Calculated properties

According to HSE, As2 Bi2 Hf3 Zr1 in P3m1 has a DOS within ~0.2 eV of EF of 0.197 states/eV per atom. At the GGA-PBEsol level, cubic Mn3Ga in Fm-3m (+3% biaxial strain in the (111) plane) shows a DOS within ~0.2 eV of EF of 1.035 states/eV per atom, an avg. Fermi velocity vF of 1.533 10⁵ m/s, a maximum site-projected spin moment of 2.834 Bohr magnetons, a MAE per atom (> 0 for easy axis) of -0.014 meV per atom, a magnetocrystalline anisotropy energy per unit volume (positive values favor an easy axis) of -0.180 MJ/m³ and an orbital magnetic moment of the most magnetic element of 0.023 Bohr magnetons. Experiment gives unstrained Mn3Ga (D0_22, I4/mmm) a magnetic anisotropy constant of 1 MJ/m³ (298 K). Experiment gives unstrained Mn3Ga (I4/mmm) an ordered moment of 2 μB (powder, for Mn, neutron diffraction). According to WC, Al1 Ni1 Zn2 in P6_3/mmc (on the lattice of PtZn2Al) has a DOS within ~0.2 eV of EF of 0.278 states/eV per atom. At the r2SCAN-L level, Al1 Ga1 Ir4 Ni2 in P4/mmm shows a DOS within ~0.2 eV of EF of 0.824 states/eV per atom, a spin polarisation in the vicinity of the Fermi level of -54.07 % and a maximum site-projected spin moment of 0.965 Bohr magnetons. At the GGA-PBEsol level, Mn1 Te5 in Cmmm (remark: not the ground state) shows a DOS within ~0.2 eV of EF of 0.427 states/eV per atom, a spin polarisation in the vicinity of the Fermi level of -11.11 %, a maximum site-projected spin moment of 3.770 Bohr magnetons, a magnetocrystalline anisotropy energy per unit volume (positive values favor an easy axis) of 0.383 MJ/m³ and an orbital magnetic moment of the most magnetic element of 0.060 Bohr magnetons. According to r²SCAN, Ce1 Pt2 Zn3 in P6/mmm has a DOS within ~0.2 eV of EF of 1.264 states/eV per atom, a spin polarisation in the vicinity of the Fermi level of 61.75 % and a maximum site-projected spin moment of 0.647 Bohr magnetons. According to DFT-LDA, Hf1 Ni1 O6 Sr2 in P4/mmm (-0.75% biaxial strain in the (110) plane) (remark: doubtful: the average over energy may be far from the value at the Fermi level itself, and can even change the other way) has a DOS within ~0.2 eV of EF of 1.017 states/eV per atom. At the r²SCAN level, In3 S2 Te2 in C2/m shows a DOS within ~0.2 eV of EF of 0.168 states/eV per atom. At the OFR2 level, Ag1 Ta1 in Cmme shows a DOS within ~0.2 eV of EF of 0.700 states/eV per atom and an avg. Fermi velocity vF of 4.544 10⁵ m/s. At the v2-sregTM level, B4 Mn1 in Immm (-1.2% biaxial strain in the (100) plane) shows a DOS within ~0.2 eV of EF of 0.115 states/eV per atom, a spin polarisation in the vicinity of the Fermi level of -23.97 % and a maximum site-projected spin moment of 0.614 Bohr magnetons. According to MS-B86bl, Ga7 Ti1 in Fm-3m (+1% biaxial strain in the (001) plane, other dimensions held) has a DOS within ~0.2 eV of EF of 0.525 states/eV per atom. At the optB88-vdW level, Ag5 Al1 Pd3 in Imm2 (-1.2% biaxial strain in the (010) plane) shows a DOS within ~0.2 eV of EF of 0.275 states/eV per atom. At the r²SCAN level, Ge2 Hf2 Ta1 V1 in Immm shows a DOS within ~0.2 eV of EF of 0.415 states/eV per atom. At the GGA-PBEsol level, Cu1 Fe1 Ga2 Ir2 Ti2 in P-4m2 (-0.5% biaxial strain in the (001) plane) shows a DOS within ~0.2 eV of EF of 0.515 states/eV per atom, a spin polarisation in the vicinity of the Fermi level of 23.08 %, a maximum site-projected spin moment of 1.050 Bohr magnetons, a total energy per atom referenced to zero strain of 0.633 meV per atom and a mean biaxial stress (tension positive) of -1.080 GPa. According to HISS, Cd1 Cu3 Mg2 Y3 in Amm2 has a DOS within ~0.2 eV of EF of 0.613 states/eV per atom. According to GGA-PBEsol, Co5 Ni1 Ru4 in P-6m2 has a DOS within ~0.2 eV of EF of 1.108 states/eV per atom, a spin polarisation in the vicinity of the Fermi level of -19.38 % and a maximum site-projected spin moment of 1.625 Bohr magnetons.